DFT results

- trigonal In2Ga2SSe3 (#156), +1% biaxial strain in the (0001) plane: PBE+D3(BJ) lattice parameter a 3.889 Å, unit-cell parameter c 16.07 Å, theoretical density 5.035 g/cm3, average nearest-neighbor distance 2.550 Å, shortest Se–neighbor distance in the first coordination shell 2.514 Å, first-shell Se bond distance (max.) 2.627 Å
- trigonal TiTa4NbC6 (#156), +1.6% uniaxial strain along [0001]: DFT (PBEsol) lattice parameter a 3.117 Å, unit-cell parameter c 15.54 Å, theoretical density 11.89 g/cm3, average nearest-neighbor distance 2.211 Å, shortest Ta–neighbor distance in the first coordination shell 2.210 Å, first-shell Ta bond distance (max.) 2.228 Å
- monoclinic Pt3PdSi4 (#6), -2% biaxial strain in the (010) plane: DFT (PBEsol) lattice parameter a 5.463 Å, lattice parameter b 3.658 Å, unit-cell parameter c 5.839 Å, theoretical density 11.44 g/cm3, average nearest-neighbor distance 2.411 Å, shortest Pd–neighbor distance in the first coordination shell 2.409 Å
- orthorhombic Hf2ZrNbO8 (#25), +1% uniaxial strain along [100]: DFT (PBEsol) lattice parameter a 3.591 Å, lattice parameter b 3.536 Å, unit-cell parameter c 10.18 Å, theoretical density 8.592 g/cm3, average nearest-neighbor distance 2.057 Å, shortest Zr–neighbor distance in the first coordination shell 2.067 Å
- tetragonal Si5C4Ge (#82), -1% biaxial strain in the (001) plane: DFT (PBE) lattice parameter a 7.199 Å, unit-cell parameter c 4.655 Å, theoretical density 3.594 g/cm3, average nearest-neighbor distance 1.951 Å, shortest Ge–neighbor distance in the first coordination shell 2.263 Å, first-shell Ge bond distance (max.) 2.263 Å
- hexagonal NbMnSi (#189), +1.5% biaxial strain in the (0001) plane: DFT (PBEsol) lattice parameter a 6.461 Å, unit-cell parameter c 3.369 Å, theoretical density 7.196 g/cm3, average nearest-neighbor distance 2.444 Å, shortest Nb–neighbor distance in the first coordination shell 2.585 Å, first-shell Nb bond distance (max.) 2.846 Å; vs measured: unstrained NbMnSi (P-62m): a = 6.416, c = 3.553 Å (diffraction)
- rhombohedral InGaS3 (#161), +0.8% biaxial strain in the (0001) plane: DFT (PBE) lattice parameter a 6.497 Å, unit-cell parameter c 17.23 Å, theoretical density 4.441 g/cm3, average nearest-neighbor distance 2.444 Å, shortest S–neighbor distance in the first coordination shell 2.407 Å, first-shell S bond distance (max.) 2.705 Å
- trigonal W3Mo5N8 (#156), +0.8% uniaxial strain along [0001]: DFT (r2SCAN) lattice parameter a 2.845 Å, unit-cell parameter c 23.16 Å, theoretical density 11.70 g/cm3, average nearest-neighbor distance 2.157 Å, shortest N–neighbor distance in the first coordination shell 2.126 Å, first-shell N bond distance (max.) 2.271 Å
- monoclinic Ta2WC3 (#12), at 10 GPa: DFT (PBEsol) lattice parameter a 13.46 Å, lattice parameter b 3.093 Å, unit-cell parameter c 6.167 Å, theoretical density 15.46 g/cm3, average nearest-neighbor distance 2.175 Å, shortest W–neighbor distance in the first coordination shell 2.172 Å
- rhombohedral LiMn3Fe2O8 (#160), at 3 GPa: DFT (PBEsol) lattice parameter a 5.696 Å, unit-cell parameter c 13.89 Å, theoretical density 5.251 g/cm3, average nearest-neighbor distance 1.899 Å, shortest O–neighbor distance in the first coordination shell 1.886 Å, first-shell O bond distance (max.) 1.945 Å
- triclinic CoCu4 (#2): DFT (PBEsol) lattice parameter a 3.561 Å, lattice parameter b 4.333 Å, unit-cell parameter c 4.339 Å, theoretical density 9.330 g/cm3, average nearest-neighbor distance 2.495 Å
- orthorhombic CoZnSiO4 (#74), +2% biaxial strain in the (100) plane: DFT (PBEsol) lattice parameter a 5.542 Å, lattice parameter b 5.875 Å, unit-cell parameter c 8.583 Å, theoretical density 5.144 g/cm3, average nearest-neighbor distance 1.863 Å, shortest Co–neighbor distance in the first coordination shell 1.942 Å
- tetragonal K2TiMoO6 (#123), at 20 GPa: DFT (r2SCAN) lattice parameter a 3.799 Å, unit-cell parameter c 7.631 Å, theoretical density 4.794 g/cm3, average nearest-neighbor distance 2.028 Å, shortest O–neighbor distance in the first coordination shell 1.837 Å, first-shell O bond distance (max.) 1.979 Å
- monoclinic BiFeO3 (#12): DFT (PBEsol) (remark: not the ground state) lattice parameter a 17.27 Å, lattice parameter b 7.760 Å, unit-cell parameter c 5.357 Å, theoretical density 9.124 g/cm3, average nearest-neighbor distance 2.015 Å, interaxial angle β in the conventional cell 107.9 deg; vs measured: BiFeO3 (rhombohedral R3c): density = 8.33 g/cm³ (powder, X-ray density, XRD Rietveld)
- HfSn3S8 (R-3m), -0.5% uniaxial strain along [1-100]: DFT (PBE) lattice parameter a 7.439 Å, unit-cell parameter c 18.12 Å, theoretical density 4.523 g/cm3, average nearest-neighbor distance 2.583 Å, shortest Hf–neighbor distance in the first coordination shell 2.575 Å, first-shell Hf bond distance (max.) 2.578 Å
- orthorhombic ZrTiO4 (#18), -1.5% biaxial strain in the (010) plane: DFT (PBE) lattice parameter a 4.694 Å, lattice parameter b 5.201 Å, unit-cell parameter c 5.618 Å, theoretical density 4.917 g/cm3, average nearest-neighbor distance 1.961 Å, shortest Zr–neighbor distance in the first coordination shell 2.028 Å; vs measured: unstrained ZrTiO4 (orthorhombic, Pbcn): density = 5.15 g/cm³ (theoretical density from unit cell)
- rhombohedral In3GaO6 (#146): DFT (PBE) lattice parameter a 5.441 Å, unit-cell parameter c 14.41 Å, theoretical density 6.880 g/cm3, average nearest-neighbor distance 2.073 Å
- hexagonal Mn6InSb (#187), spins ferromagnetic: DFT (PBE) lattice parameter a 5.447 Å, unit-cell parameter c 4.309 Å, theoretical density 8.491 g/cm3, average nearest-neighbor distance 2.533 Å
- wurtzite AlSb (P63mc): DFT (PBEsol) lattice parameter a 4.350 Å, unit-cell parameter c 7.158 Å, theoretical density 4.212 g/cm3, average nearest-neighbor distance 2.668 Å, shortest Al–neighbor distance in the first coordination shell 2.668 Å, first-shell Al bond distance (max.) 2.678 Å; vs measured: AlSb (F-43m): density = 4.26 g/cm³ (300 K)
- monoclinic PtNi3Si4 (#6), -2.4% biaxial strain in the (001) plane: DFT (PBEsol) lattice parameter a 5.104 Å, lattice parameter b 3.327 Å, unit-cell parameter c 11.63 Å, theoretical density 8.131 g/cm3, average nearest-neighbor distance 2.292 Å, shortest Ni–neighbor distance in the first coordination shell 2.209 Å
- tetragonal Pd (#139): DFT (r2SCAN) lattice parameter a 3.244 Å, unit-cell parameter c 2.871 Å, theoretical density 11.70 g/cm3, average nearest-neighbor distance 2.706 Å, d_min(Pd–any atom) 2.706 Å; vs measured: Pd (Fm-3m): density = 12 g/cm³ (at STP)
- monoclinic AuTeI (#14), -1.5% biaxial strain in the (010) plane: PBE+D3(BJ) lattice parameter a 6.937 Å, lattice parameter b 7.683 Å, unit-cell parameter c 7.310 Å, theoretical density 7.991 g/cm3, average nearest-neighbor distance 2.676 Å, shortest Te–neighbor distance in the first coordination shell 2.663 Å; vs measured: AuTeI (P21/c): a = 7.313, b = 7.624, c = 7.255 Å (crystal structure determination, on the paper's own axes)
- hexagonal KSrCO3F (#187), +3% uniaxial strain along [0001]: DFT (PBEsol) lattice parameter a 5.216 Å, unit-cell parameter c 4.836 Å, theoretical density 2.998 g/cm3, average nearest-neighbor distance 1.856 Å, shortest Sr–neighbor distance in the first coordination shell 2.418 Å, first-shell Sr bond distance (max.) 2.616 Å; vs measured: unstrained KSrCO3F (P-6m2): a = 5.26, c = 4.696 Å (293 K, diffraction)
- monoclinic Y2Sc3N5 (#12), -1.5% biaxial strain in the (001) plane: DFT (PBEsol) lattice parameter a 10.17 Å, lattice parameter b 4.585 Å, unit-cell parameter c 7.295 Å, theoretical density 5.208 g/cm3, average nearest-neighbor distance 2.240 Å, shortest Y–neighbor distance in the first coordination shell 2.293 Å